Computed values

## PbRuO3 (Pm-3m)
LDA results
mean density of states in a window of roughly ±0.2 eV centred on EF: 0.785 states/eV per atom
spin polarization around the Fermi energy: 3.48 %
maximum spin magnetic moment on a single atom: 0.634 Bohr magnetons

## ordered MoS0.25Se1.75 (P3m1, No. 156)
rev-vdW-DF2 results
mean atomic volume: 20.1 Å³/atom

## ordered SrHf0.5Zr0.5O3 (Pmm2, No. 25), at 6 GPa
PBEsol results
mean atomic volume: 13.5 Å³/atom

## ZrSSe, sheet, +0.8% biaxial strain in its plane
PBEsol results
average nearest-neighbor distance: 2.596 Å
out-of-plane distance between the outermost atoms: 2.998 Å
shortest Zr–neighbor distance in the first coordination shell: 2.549 Å
longest Zr bond length in the first coordination shell: 2.690 Å

## ordered Mg0.25Cd0.5Zn0.25O (P3m1, No. 156), -1.5% biaxial strain in the (11-20) plane, other dimensions held
HSE06@PBE results
calculated electronic band gap: 1.79 eV

## GeSi2N4 (Pm, No. 6)
PBE0@PBE results
calculated electronic band gap: 5.97 eV

## Rh (Fm-3m)
PBEsol results
mean density of states in a window of roughly ±0.2 eV centred on EF: 1.284 states/eV per atom
Fermi velocity averaged over the Fermi surface: 6.199 10⁵ m/s
isotropic shear modulus μ (Hill approximation): 177.2 GPa
Hill Young's modulus EH: 443.3 GPa
C11: 474.0 GPa
C12: 208.1 GPa
observed: shear modulus 154.2 GPa (single crystal, Voigt average of elastic constants measured at room temperature), Young's modulus 379 GPa (fcc), C11 413 GPa (fcc, 300 K), C12 194 GPa (single crystal)

## hcp Co (P6_3/mmc, No. 194), +1.6% biaxial strain in the (0001) plane
PBEsol results
lattice strain perpendicular to the (0001) planes: -0.822 %

## YVAl6 (Cmmm, No. 65), Amm2 order with 80% unlike pairs
PET-OMAD-S (machine-learned potential) results
isotropic shear modulus μ (Hill approximation): 62.83 GPa
Hill Young's modulus EH: 154.1 GPa
ω_max(Γ) of the simulation cell: 367.5 cm^-1
energy relative to the I4mm ordering: 27.84 meV atom⁻¹
Poisson's ratio νH in the Hill approximation: 0.227
vL (polycrystal): 6.875 km/s

## Hf3VSe8, sheet, -0.8% biaxial strain in its plane
PBEsol results
remark: doubtful
work function φ: 5.21 eV

## TiNiSi2 (P4/mmm, No. 123)
PBEsol results
a: 3.773 Å
lattice parameter c: 3.495 Å
mass density: 5.433 g/cm^3
average nearest-neighbor distance: 2.571 Å
shortest Ti–neighbor distance in the first coordination shell: 2.571 Å
longest Ti bond length in the first coordination shell: 2.668 Å

## CuNi (P-6m2)
LDA (VWN) results
remark: doubtful
mean density of states in a window of roughly ±0.2 eV centred on EF: 0.827 states/eV per atom

## Cr3SnO8 (Pmmm, No. 47)
PBE results
ΔEf: -1.76 eV/atom

## Fe4CoNi3 (P4mm, No. 99)
PBEsol results
mean density of states in a window of roughly ±0.2 eV centred on EF: 1.013 states/eV per atom
spin polarization around the Fermi energy: -42.01 %
maximum spin magnetic moment on a single atom: 2.450 Bohr magnetons

## ordered InTe0.5Se0.25S0.25 (P3m1, No. 156)
HSE06 results
calculated smallest direct gap: 0.550 eV

## ordered SiS0.25Se1.75 (C2, No. 5)
r²SCAN results
ΔEf: -0.54 eV/atom

## CdTiBi2 (R-3m, No. 166)
PBE results
mean atomic volume: 27.4 Å³/atom

## ordered BeCdSe0.5Te1.5 (R3m, No. 160)
PBE results
remark: doubtful
relative permittivity εr (electronic contribution, averaged over directions): 7.946
static refractive index n(0) averaged over directions: 2.819

## Cd2AsCl (R3m, No. 160), +2.4% biaxial strain in the (0001) plane, other dimensions held
WC results
remark: without LO-TO splitting
maximum zone-center phonon frequency (no LO-TO splitting): 208 cm^-1

## RuAs4 (P2_1/c, No. 14)
PET-MAD-S 1.6 (machine-learned potential) results
isotropic shear modulus μ (Hill approximation): 73.21 GPa
Hill Young's modulus EH: 182.8 GPa
Poisson's ratio νH in the Hill approximation: 0.248
vL (polycrystal): 5.577 km/s
isotropic aggregate VS: 3.226 km/s
Debye temperature from elastic constants: 400.1 K

## GeSi5 (I-4m2, No. 119), -0.75% biaxial strain in the (001) plane
Tersoff (force field) results
wavenumber of the lowest-lying optical phonon at the Brillouin zone centre (negative if imaginary): 167.6 cm^-1

## NiPd (P-6m2, No. 187)
revPBE results
remark: doubtful
Fermi velocity averaged over the Fermi surface: 2.023 10⁵ m/s

## ordered Na0.5Li0.5NbO3 (R3, No. 146), +1% biaxial strain in the (10-10) plane
PET-OMAD-S (machine-learned potential) results
mean atomic volume: 11.5 Å³/atom

## WC-type HfS
r²SCAN results
remark: doubtful
mean density of states in a window of roughly ±0.2 eV centred on EF: 0.061 states/eV per atom